First-principles data

Formula  Symmetry  System  Method  Remark  Result  expt.
Cu2HgSiTeS3  Cm  -  AMSET without the carriers' screening of phonons (r2SCAN's bands fitted to HSE06's, with spin-orbit coupling)  -  n-type carrier mobility at 600 K computed with AMSET 68 cm2/V·s; maximum n-type power factor at 600 K (AMSET) 7.3 μW/(cm K²); Seebeck coefficient calculated with AMSET at 600 K and an electron concentration of 10¹⁹ cm⁻³ -235 uV/K; zT_max (n-type, 600 K, assumed κ_lat) 0.31; μe (AMSET, 600 K, second-best axis) 69 cm2/V·s; electron POP scattering rate at 600 K (undoped crystal) 99.8 per ps  -
Fe2Ni3  I4/mmm  -  r²SCAN  -  median-to-maximum ratio of the plasma frequencies along the three principal axes 1; integrated solar absorptance A_sol of an optically flat surface 33 %; visible light transmittance of a film 200 nm thick 0.00 %; plasmonic figure of merit −ε′/ε″ at 555 nm 0.43; R at 555 nm 66 %; reflectivity difference ΔR between polarisations at λ = 555 nm 3 points  -
Zr3SnC  Cmcm  -  r²SCAN  -  net spin moment 0.0 μ_B/atom  -
BCTSe  Ama2  temperature: 300  Boltzmann equation in the hybrid HSE06  -  mean phonon thermal conductivity at 300 K from Boltzmann transport with the HSE06 hybrid functional 1.14 W/m-K; phonon thermal conductivity κph in the direction where it is lowest, from the Boltzmann equation with HSE06 at 300 K 0.94 W/m-K; HSE06 Boltzmann-transport lattice thermal conductivity anisotropy (highest/lowest direction) at 300 K 1.38; mean frequency-normalised phonon linewidth at 300 K from HSE06 Boltzmann transport 5.20 %; off-diagonal share of the lattice thermal conductivity at 300 K in an HSE06 BTE calculation 13.16 %  -
Sc2V3O8  Cmc21  -  Meep, on r2SCAN with the gap of HSE06  -  polarization extinction ratio (PER) of the wire grid at 365 nm 0.4 dB; transmittance of the wire-grid polariser at a wavelength of 365 nm 95 %  -
Ba2CuGeSi2  Fmmm  -  r2SCAN+rVV10  -  shear modulus μ 44 GPa; elastic modulus 105 GPa  -
chalcopyrite CuGaTe2  I-42d  -  r²SCAN  -  highest hole effective mass in any crystal direction 0.45 m0; separation ΔE between the top valence band and the next lower band at the hole band edge 0.05 eV; smallest separation ΔE_min to the next band for near-edge hole states 0.00 eV; energy separation between the VBM and the opposite-spin valence band edge 0.00 eV  CuGaTe2 (I-42d): hole mass = 0.65 m_e (powder, doped, 300 K, density-of-states mass from measured Seebeck and Hall data)
FeIrO4  Cmmm  temperature: 300, mass of: Ir, mass: 56.0  Boltzmann equation in the hybrid HSE06, with Ir's mass set to 56  without scattering by spins  BTE-calculated LTC along the b axis at 300 K using the HSE06 hybrid functional with one element assigned a different mass 24.10 W/m-K; HSE06 phonon thermal conductivity in the c direction at 300 K from the Boltzmann transport equation with the mass of one atomic species changed 37.22 W/m-K  -